DFT results

Task: estimate the PBEsol result for Hg2SSe [Pmc21].
Answer: total-energy difference E − E(ordered Cm) -2.369 meV per atom

Task: estimate the r²SCAN result for a nanosheet of indium(II) selenide.
Answer: ionisation energy 5.66 eV

Q: What does HSE06 give for a nanosheet of InSbSeTe₂?
A: The theoretical lowest direct band-gap energy E_dir is 1.201 eV.

Q: What does GW (G0W0@PBE) give for A-type Y2O3 [P-3m1]?
A: The theoretical band gap is 5.88 eV.
When Y2O3 (cubic, Ia-3) is measured, the band gap is 5.6 eV.

Task: estimate the PBEsol result for Zn₂MgO₃ [P3m1] (biaxially strained by +1.5% in the (101̄0) plane).
Answer: electron effective mass m* 0.22 mₑ

Task: estimate the PBE+D3(BJ) result for InGa2AlAs4 [P-4m2] (-3.6% uniaxial strain along [100]).
Answer: theoretical lowest direct band-gap energy E_dir 0.179 eV

Task: estimate the PBEsol result for a nanosheet of W₂SSe₃ (uniaxially strained in-plane by +1.6%, normal to a shortest lattice vector, remaining dimensions unchanged).
Answer: theoretical lowest direct band-gap energy E_dir 1.619 eV

Task: estimate the PBE result for LuScSi2O7 [C2] (-2.25% uniaxial strain along [100]).
Answer: V/N 12.1 Å³ per atom

Task: estimate the PBE result for diamond-cubic germanium [Fd3̄m] (remark: doubtful).
Answer: DOS within ~0.2 eV of EF 0.016 states/eV per atom

Task: estimate the CHGNet 0.3.0 (machine-learned potential) result for RuPbO₃ [Pm3̄m].
Answer: V/N 12.8 Å³ per atom

Q: What does r²SCAN give for aluminum(III) oxide [R3m] (biaxially strained by +0.75% in the (0001) plane)?
A: The V/N is 9.1 Å³ per atom.
In the lab, unstrained Al2O3 (R-3c) shows a volume of 8.47 Å³/atom (diffraction).

Q: What does HSE06@PBE give for a nanosheet of SnPbCl₄ (uniaxial ε = +2% along the shortest lattice translation)?
A: The theoretical lowest direct band-gap energy E_dir is 3.837 eV.

Task: estimate the PBEsol result for wurtzite GaSb [P63mc] (-1% biaxial strain in the (10-10) plane).
Answer: V/N 28.1 Å³ per atom

Task: estimate the revPBE result for PbCdSSe [R3m] (biaxially strained by +2% in the (101̄0) plane).
Answer: theoretical lowest direct band-gap energy E_dir 1.025 eV

Q: What does PBEsol give for NbBiPb₂O₆ [Pmm2]?
A: The electron effective mass m* is 0.55 mₑ.

Task: estimate the PBE+SOC result for W₃Nb₂ [C2/m].
Answer: DOS within ~0.2 eV of EF 0.495 states/eV per atom